Simulation summary

Hg<sub>4</sub>MgSeTe<sub>4</sub> [Imm2], external pressure of 2 GPa by r2SCAN meta-GGA -> volume per atom 32.2 A^3/atom
Ru5TiSi4 [P4/mmm] by TM -> volume per atom 12.8 A^3/atom
HgMg<sub>4</sub>SeTe<sub>4</sub> [I-4] by GGA-PBEsol -> formation energy per atom -0.76 eV atom⁻¹
Pt<sub>5</sub>Pd<sub>3</sub>B<sub>4</sub> [Cm] by WC (remark: doubtful: it includes the strain energy of another functional's geometry) -> ΔH<sub>mix</sub> relative to Pd<sub>2</sub>B (Pnnm) and Pt<sub>2</sub>B (Pnnm) -17.37 meV per atom
AcF<sub>2</sub>I [P-3m1] by MACE-MPA-0+D3(BJ) (machine-learned potential) (remark: without LO-TO splitting) -> maximum zone-center phonon frequency (no LO-TO splitting) 332 cm^-1
Al<sub>2</sub>InPN<sub>2</sub> [P3m1] by GGA-PBEsol -> formation energy per atom -0.55 eV atom⁻¹
AlIn<sub>6</sub>P<sub>7</sub> [R3m] by PET-OMat-S (machine-learned potential) -> volume per atom 25.6 A^3/atom
Ga3Al2As2Sb3 [R3m] by r2SCAN meta-GGA (remark: without LO-TO splitting) -> maximum zone-center phonon frequency (no LO-TO splitting) 356 cm^-1
CdSr<sub>2</sub>Se<sub>2</sub>F<sub>2</sub> [P-4m2] by GGA-PBEsol -> Voigt–Reuss–Hill shear modulus 27.99 GPa, Young's modulus E in the Hill approximation 71.74 GPa, elastic modulus C<sub>11</sub> 106.0 GPa, elastic modulus C<sub>12</sub> 24.25 GPa, elastic modulus C<sub>13</sub> 39.51 GPa
Al<sub>2</sub>Ag<sub>2</sub>SSe<sub>3</sub> [C2], +2.4% axial strain in the [100] direction by GGA-PBEsol -> volume per atom 23.2 A^3/atom
AlPd<sub>6</sub>Ta [P4/mmm] by GGA-PBEsol -> bulk resistivity at room temperature 15.8 micro-ohm cm
Bi2Pt [Fm-3m] by GGA-PBEsol (remark: without LO-TO splitting) -> maximum zone-center phonon frequency (no LO-TO splitting) 106 cm^-1
Pd<sub>4</sub>S<sub>3</sub>O [I-42m] by GGA-PBEsol -> volume per atom 16.6 A^3/atom
YMnFeAl2C [Pmmm] by r2SCAN meta-GGA (remark: doubtful: the cell isn't fully relaxed) -> magnetic moment per atom 0.60 μB/atom
Sn<sub>3</sub>AgCa [I4mm] by HSE06 hybrid DFT -> lowest zone-center optical phonon frequency (negative if imaginary) 25.53 cm^-1
α-V<sub>2</sub>O<sub>5</sub> by PET-MAD-S 1.6+D3(BJ) (machine-learned potential) -> volume per atom 12.5 A^3/atom [observed: volume 12.80 Å³/atom (292 K, diffraction)]
Al<sub>2</sub>Cu<sub>4</sub>Y [I4/mmm] by HSE06 hybrid DFT -> computed energy gap 0.00 eV
Ag<sub>2</sub>Cs<sub>3</sub>Cl<sub>2</sub>Br<sub>3</sub> [I4/mmm], +1% axial strain in the [110] direction by r2SCAN+SOC -> volume per atom 37.6 A^3/atom
IrHf<sub>3</sub>Zr<sub>2</sub> [R-3m] by GGA-PBEsol -> resistivity–mean free path product in the basal plane 16.08 10⁻¹⁶ Ω m², product of resistivity and electron mean free path along the c direction 11.51 10⁻¹⁶ Ω m², ν<sub>VRH</sub> 0.306, polycrystalline P-wave velocity 4.194 km s⁻¹, transverse sound velocity v<sub>t</sub> of the polycrystalline aggregate 2.219 km s⁻¹, elastic-constant Debye temperature T<sub>D</sub> 269.2 K
Ba3SrZnAu [Pmm2] by MACE-MPA-0 (machine-learned potential) -> elastic-constant Debye temperature T<sub>D</sub> 112.1 K
TiSi<sub>3</sub>C<sub>4</sub> [P-4m2] by GFN1-xTB (tight binding) (remark: doubtful) -> average electron effective mass 4.82 mₑ
YScAg [I4mm] by OFR2 -> formation energy per atom -0.14 eV atom⁻¹
Cd<sub>3</sub>Hg<sub>2</sub>S<sub>5</sub> [R3m] by GW (G0W0 from r2SCAN) -> computed energy gap 1.11 eV
ZrGe [P63/mmc] by SevenNet-0 (machine-learned potential) (remark: doubtful: it relaxed to a cell whose proportions differ from the given one's by over 8%) -> formation energy per atom -0.72 eV atom⁻¹